DFT results

* (100) Be4CdTe5 surface (space group I-4m2, No. 119), 6.1 Å slab: GGA-PBEsol IP 4.8 eV
* (010) ordered Mg0.5Cd0.5S surface (space group Pna21, No. 33), 8.1 Å slab: TPSS IP 6.4 eV
* (101) CaWO4 surface (space group I41/a, No. 88), 9.5 Å slab: GGA-PBEsol IP 6.1 eV
* (010) SrTa2O6 surface (space group C2/m, No. 12), 7.7 Å slab: GGA-PBEsol IP 6.4 eV
* (001) Sr2SnS3 surface (space group C2/c, No. 15), 15.9 Å slab: HSE IP 3.9 eV
* LiZnCl3, neutral Cl vacancy (2-fold site) in a sheet, 40-atom cell: SCAN+rVV10 (remark: doubtful) IP 6.2 eV
* Ca2SCl2 (space group R-3m, No. 166), two-dimensional crystal, 1L: sX-LDA IP 7.8 eV
* RhTeBr, two-dimensional crystal: r2SCAN+D3(BJ) IP 5.7 eV
* SnCl2 (space group C2/m), sheet, 1 layer: DFT-LDA (remark: doubtful: the cells may differ in a second way, such as a distortion that only some of them made, so their differences needn't come from the stated change) IP 6.4 eV; vs experiment: SnCl2 (Pnma): ionisation energy 6.6 eV (film, UPS)
* AsP (space group P3m1, No. 156), two-dimensional crystal, 2 layers thick: DFT-LDA (remark: doubtful) IP 5.7 eV
* CsCaInBr6 (space group P312), (11-20) surface, 3.6 Å film: GGA-PBEsol IP 6.4 eV
* (100) Ga2AlAs3 surface (space group C2, No. 5), 18.0 Å slab: DFT-LDA IP 5.2 eV
* (11-20) CsSrSbBr6 surface (space group P312, No. 149), 3.8 Å slab: r²SCAN (remark: doubtful: the cells may differ in a second way, such as a distortion that only some of them made, so their differences needn't come from the stated change) IP 6.6 eV
* BaMgAsF, film with its surfaces parallel to the (100) planes, thickness ≈ 11 Å, indices referred to the ordered cell, Bi substituted for the outermost As: HSE IP 3.4 eV
* Li2H6PtO6 (space group P-3, No. 147), two-dimensional crystal, 1L: r2SCAN+D3(BJ) IP 5.1 eV
* (100) ordered CdSe0.5Te0.5 surface (space group Pmn21, No. 31), 4.5 Å slab: GGA-PBEsol IP 5.5 eV
* (11-20) Zn3S2Se surface (space group P3m1, No. 156), 7.7 Å slab: GGA-PBEsol IP 5.9 eV
* Ga3Al2P4Sb (space group Cm), (010) surface, 5.9 Å film: r²SCAN IP 5.6 eV
* (010) Cd5S2SeTe2 surface (space group Cm, No. 8), 8.7 Å slab: GGA-PBEsol IP 5.6 eV
* Mg5Se4Te (space group I-4m2), (100) surface, 8.6 Å film: MS0 IP 5.8 eV
* AgZn2AlSe4 (space group I-42m), (100) surface, 5.8 Å film: vdW-DF-cx IP 5.4 eV
* ordered Zr0.75Ti0.25Se2 (space group R-3m, No. 166), two-dimensional crystal, 1L: rev-vdW-DF2 IP 5.6 eV
* MgTe, (010) film, about 14 Å thick, with S for the outermost Te: GGA-PBEsol IP 5.4 eV
* (100) InAl2AsSb2 surface (space group Imm2, No. 44), 10.8 Å slab: HISS+SOC IP 5.5 eV
* ScSbSeTe2 (space group C2/m, No. 12), two-dimensional crystal, 2 layers thick: HSE06+D3 IP 5.5 eV
* HfSn2Se6 (space group P-31m, No. 162), two-dimensional crystal, 3 layers thick: rev-vdW-DF2 IP 6.1 eV
* alpha-SnSe, two-dimensional crystal, 3 layers thick: MS2 IP 4.5 eV; vs experiment: SnSe (orthorhombic (GeS-type, Pnma)): ionisation energy 4.92 eV ((100) face, XPS secondary cut-off)
* HfSnPtSe6 (space group R3, No. 146), two-dimensional crystal, 1L: r2SCAN+D3(BJ) IP 6.0 eV
* (010) Ge5S2Se2Te surface (space group Cm, No. 8), 7.8 Å slab: GGA-PBEsol IP 4.9 eV
* AuAlClBr3 (space group P1, No. 1), two-dimensional crystal, 2 layers thick: r2SCAN+D4 (remark: doubtful) IP 6.9 eV
* (010) HgIn2PbCl4 surface (space group C2/m, No. 12), 10.8 Å slab: GAM IP 5.0 eV
* (010) beta-YF3-type GdF3 surface, 7.0 Å slab: r²SCAN IP 9.3 eV